Simulation summary

[r2SCAN meta-GGA] Si6GeSn5 (Cm): a-axis lattice constant = 11.63 angstrom, lattice parameter b = 4.141 angstrom, lattice constant c = 13.93 angstrom
[r2SCAN meta-GGA] K2NiF4-type O₄Sr₂Ti, K-for-Sr substitution, site fraction 1/10: total spin moment per cell = 1 μ_B, maximum spin magnetic moment on a single atom = 0.119 μ_B
[r2SCAN meta-GGA] As₂Cu₄Y (P4₂/mnm): computed band-gap energy = 0.00 eV
[DFT (PBEsol)] Al₂Ga₃P₂Sb₃ (R3m): computed band-gap energy = 0.00 eV
[r2SCAN meta-GGA] InS₄Zr₂ (P2/m), neutral native In interstitial, 28-atom host supercell: N(E) within ~0.4 eV of EF = 0.349 states/eV per atom
[DFT (PBEsol)] MoTa₃ (I4/mmm), neutral Ta on the Mo site, 32-atom host supercell: N(E) within ~0.4 eV of EF = 1.092 states/eV per atom
[r2SCAN meta-GGA] CuPd₁₂PtTa₂ (I4/mmm): N(E) within ~0.4 eV of EF = 0.629 states/eV per atom
[HSE06 hybrid DFT] MgZn₂Zr (Fm3̄m), (110) slab, d_slab = 6.9 Å (remark: doubtful: it includes the strain energy of another functional's geometry): surface energy per unit area = 1.29 J m-2
[r²SCAN+D3(BJ)-ATM] B₂GaInNb₄ (P6̄m2), neutral B-site vacancy, 32-atom host supercell: N(E) within ~0.4 eV of EF = 0.435 states/eV per atom
[rev-vdW-DF2] Pt2S3Se (Pm), neutral Pt vacancy (next to 5 S and 1 Se), 24-atom cell: N(E) within ~0.4 eV of EF = 0.323 states/eV per atom
[r2SCAN meta-GGA] AuBi₂Zr₆ (P31m), neutral Au on the Zr site (11-fold site), relative to the pure elements, supercell of 27 atoms: energy of formation = 1.43 eV
[r²SCAN+rVV10] CHfRuW (P6̄m2): N(E) within ~0.4 eV of EF = 0.494 states/eV per atom
[DFT (PBEsol)] Mg7ZnSeTe7 (Pmm2): bulk elastic modulus = 39 GPa
[HSE06 hybrid DFT] AsLa₂Sb (R3̄m), P-for-As substitution, site fraction 1/7 (remark: doubtful: the average over energy may be far from the value at the Fermi level itself, and can even change the other way): N(E) within ~0.4 eV of EF = 0.087 states/eV per atom
[HISS] Fe2Ge (I4/mmm), (001) surface, 11.6 Å film: computed band-gap energy = 0.00 eV
[r2SCAN meta-GGA] CoSe2, (001) film, about 10 Å thick: N(E) within ~0.2 eV of EF = 0.740 states/eV per atom
[HSE12] ClScSe, neutral Se-site vacancy in a sheet, 36-atom host supercell: computed largest Eg near the Fermi energy = 1.451 eV, maximum spin magnetic moment on a single atom = 0.230 μ_B
[HSEsol] WReS4 (Pmmn): N(E) within ~0.4 eV of EF = 0.311 states/eV per atom
[DFT-LDA] SrY2Al9 (R-3m), Ba substituting for Sr, 1 in 4: N(E) within ~0.4 eV of EF = 0.452 states/eV per atom
[HSE06 hybrid DFT] Ca₃LaNi₈ (R3m), neutral Ni-site vacancy (site 2 of 4), 36-atom host supercell: N(E) within ~0.4 eV of EF = 0.451 states/eV per atom
[GFN1-xTB (tight binding)] Ga2PAs (P4/mmm): volume per atom = 19.0 Å³ per atom
[r²SCAN+SOC] RhSn₂ (I4/mcm), (101) slab, d_slab = 8.5 Å: surface energy per unit area = 0.83 J m-2
[HSE06 hybrid DFT] HfO₈Si₂Ti (Cm), neutral O-site vacancy (site 2 of 8), 36-atom host supercell: computed largest Eg near the Fermi energy = 2.752 eV, computed electronic gap between occupied and empty levels = 0.969 eV, total spin moment per cell = 0.000 μ_B, maximum spin magnetic moment on a single atom = 0.547 μ_B
[AM05] Cu₄InYb (F4̄3m), neutral In on the Yb site, relative to the pure elements, supercell of 24 atoms (remark: doubtful: it includes the strain energy of another functional's geometry): energy of formation = 1.60 eV
[TM] HfZr2Co3 (P-3m1), Mn substituting for Zr (site 1 of 3), 1 in 12: N(E) within ~0.4 eV of EF = 0.618 states/eV per atom, spin polarization near the Fermi level = 53.50 %, total spin moment per cell = 20.79 μ_B, maximum spin magnetic moment on a single atom = 3.632 μ_B
[HSE06 hybrid DFT] gamma-NOTa: computed largest Eg near the Fermi energy = 3.426 eV, computed electronic gap between occupied and empty levels = 3.426 eV [measured: band gap 2.03 eV (powder, optical)]
[HSE06 hybrid DFT] CoIn₂Sc₃ (P4/mmm), (110) slab, d_slab = 6.7 Å (remark: doubtful): vacuum work function = 3.97 eV
[DFT (PBEsol)] C38-type AlGeMn, Ga-for-Ge substitution, site fraction 1/8: substitutional energy = 0.02 eV
[HSE06 hybrid DFT] C₈GdTi₇ (Fmmm), dopants close together: N(E) within ~0.4 eV of EF = 0.162 states/eV per atom, spin polarization near the Fermi level = 1.08 %, total spin moment per cell = 13.84 μ_B, maximum spin magnetic moment on a single atom = 6.900 μ_B
[DFT (PBEsol)] delafossite CoO₂Pt, W-for-Pt substitution, site fraction 1/7: N(E) within ~0.4 eV of EF = 0.423 states/eV per atom, spin polarization near the Fermi level = 10.68 %, total spin moment per cell = 1.299 μ_B
[HSEsol] I₂La₂Sn (P3̄m1), atomically thin sheet, 3-layer: VBM depth below vacuum = 4.72 eV
[r2SCAN meta-GGA] Pd5CuSn2 (Pbam), neutral Pd vacancy (site 3 of 3), 32-atom cell, from the pure elements: energy of formation = 1.34 eV